Q: What does r²SCAN give for WN (Pm-3m)?
A: The V/N is 11.5 Å³ per atom.
Measurements on WN (P-6m2) find a volume of 10.23 Å³/atom (diffraction).

Q: What does r2SCAN+rVV10 give for TaC(100) [Fm-3m] deposited on IrO₂(110) [P4₂/mnm]?
A: The work of separation (WoS) is 2.92 J/m2, the shortest film–substrate distance is 1.97 Å and the contact potential difference Φ(TaC) − Φ(IrO₂) is -2.38 eV.

Task: estimate the r2SCAN+rVV10 with HSE06 band edges result for SiC(110) [F-43m]/BaCeO₃(001) [Pnma].
Answer: E_v(SiC) - E_v(BaCeO₃) 1.70 eV and E_c(SiC) - E_c(BaCeO₃) 0.0274 eV

Q: What does HSE06 + spin-orbit coupling give for Ge/Al₀.₈₇₅Ga₀.₁₂₅As₀.₈₁₂₅Sb₀.₁₈₇₅ grown on GaAs(110) (remark: this method failed a lab check: barrier for electrons)?
A: The E_c(Al₀.₈₇₅Ga₀.₁₂₅As₀.₈₁₂₅Sb₀.₁₈₇₅) - E_c(Ge) is -0.0554 eV.

Q: What does r2SCAN+rVV10 give for TaN(10-10) [P-62m] deposited on GaF₃(10-11) [R-3c], fit 2?
A: The shortest film–substrate distance is 2.06 Å and the interfacial dipole is -0.786 eV.

Task: estimate the HSE06 + spin-orbit coupling result for InAlAs (75% In)/GaSb grown on AlAs₀.₂₅Sb₀.₇₅(001).
Answer: E_c(GaSb) - E_c(In₀.₇₅Al₀.₂₅As) 0.638 eV, E_v(In₀.₇₅Al₀.₂₅As) - E_v(GaSb) -0.744 eV, calculated band gap of In₀.₇₅Al₀.₂₅As 0.756 eV and calculated band gap of GaSb 0.650 eV

Task: estimate the r2SCAN+rVV10 result for GaS(0001) [P6₃/mmc] deposited on MoS₂(0001) [P6₃/mmc], fit 2.
Answer: work of separation (WoS) 0.258 J/m2, shortest film–substrate distance 3.41 Å and interfacial dipole -0.0508 eV

Task: estimate the r2SCAN+rVV10 result for RuB₂(110) [Pmmn] deposited on Ba₂SnO₄(001) [I4/mmm] (remark: this method failed a lab check: work of separation).
Answer: work of separation (WoS) 1.10 J/m2